| Formula | Symmetry | System | measured | Functional | Result |
|---|---|---|---|---|---|
| Rh2CoAl3 | P4/mmm, No. 123 | - | - | PET-OMat-S (machine-learned potential) | formation energy -0.92 eV/atom |
| Bi2Se3 | C2/m, No. 12 | - | Bi2Se3 (R-3m): volume = 28.38 Å³/atom (diffraction) | GFN1-xTB (tight binding) | volume 24.8 Å³/atom |
| brannerite-type ZnV2O6 | - | +3% biaxial strain parallel to (010), zero out-of-plane strain | unstrained ZnV2O6 (C2/m): band gap = 2.09 eV (powder, diffuse reflectance) | r2SCAN0 | calculated band gap 4.75 eV |
| Rb2AgCrI6 | P-3m1, No. 164 | antiferromagnetic order between adjacent (10-10) planes | - | PBEsol | volume 37.8 Å³/atom |
| HoFe3B2 | P6/mmm | - | - | MACE-MPA-0 (machine-learned potential) | elastic constant C44 145.4 GPa; Poisson's ratio (Hill average) 0.258; longitudinal speed of sound in a polycrystal 6.167 km/s; transverse speed of sound in a polycrystal 3.520 km/s; elastic Debye temperature 522.6 K |
| Pd5PbAs | P4/mmm, No. 123 | - | - | r²SCAN | density 11.48 g/cm³; mean distance to the nearest neighbour 2.606 Å; lattice constant a 4.042 Å; lattice constant c 7.208 Å; mean distance from the As site to its 8 nearest neighbours 2.504 Å |
| SrO2 | I4/mmm, No. 139 | - | volume = 13.76 Å³/atom (diffraction) | r²SCAN | volume 13.9 Å³/atom |
| TaMo3Ir2Co2 | Fmm2, No. 42 | - | - | PBEsol | density of states within about 0.2 eV of the Fermi level 0.751 states/eV per atom |
| CaCl2-type SnO2 | Pnnm | - | SnO2 (P42/mnm): volume = 11.92 Å³/atom (diffraction) | PET-OMat-S (machine-learned potential) | volume 12.6 Å³/atom |
| Fe3Ir | P63/mmc, No. 194 | biaxially strained by +1.5% in the (0001) plane | - | vdW-DF-cx | density of states within about 0.2 eV of the Fermi level 1.244 states/eV per atom |
| C42H24N16Se2 | P-1, No. 2 | - | - | HSE06+D3(BJ) | formation energy 0.19 eV/atom |
| ordered W0.75Mo0.25S2 | Imm2, No. 44 | biaxially strained by -3% in the (010) plane | - | r2SCAN+D3(BJ) | longest distance from W to its first shell of neighbours 2.386 Å; strain normal to the (010) plane 1.160 % |